Calculated properties

AlGaIn4N6 in No. 8 by PET-OMAD-S (machine-learned potential) (remark: without LO-TO splitting) → highest optical phonon frequency at Γ 648 cm-1
CdCoO2 in No. 123 by SCAN (remark: not the ground state) → DOS within ~0.2 eV of E_F 0.098 states/eV per atom, spin polarisation of the electronic states near the Fermi level -78.15 %, maximum local spin moment 2.709 Bohr magnetons
AlCdInO4 in No. 160, +2% uniaxial strain along [0001] by revPBE+D3(BJ) → electron effective mass 0.22 m_e
cubic Br3CsPb, +5.4% shear strain between [001] and [110] by CHGNet 0.3.0 (machine-learned potential) → E_strained − E_unstrained 0.574 meV/atom, τ_shear 0.065 GPa
Ga2In4PSb5 in No. 156 by vdW-DF-C09 → mean atomic volume 31.7 Å³ per atom
AsCd2Cl in No. 160, -1.2% biaxial strain in the (0001) plane by DFT-PBEsol → E_strained − E_unstrained 2.863 meV/atom, mean in-plane stress (negative in compression) -1.205 GPa
KTlAl2Cl8 in Cmmm by PET-MAD-S 1.6 (machine-learned potential) → mean atomic volume 26.0 Å³ per atom
Ba3ZrNb2O9 in P4/mmm by DFT-PBEsol → DOS within ~0.4 eV of E_F 0.179 states/eV per atom
AgLaTiO4 in I4mm by DFT-PBEsol → mean atomic volume 12.8 Å³ per atom [lab value: AgLaTiO4 (P4/nmm): volume = 13.31 Å³/atom (diffraction)]
RhCo in P4/mmm by SevenNet-l3i5 (machine-learned potential) → mean atomic volume 12.5 Å³ per atom
GeO4Si in No. 5 by optB88-vdW → computed E_g^dir 3.819 eV
Hf2S3Te in No. 156 by DFT-PBEsol → DOS within ~0.2 eV of E_F 0.393 states/eV per atom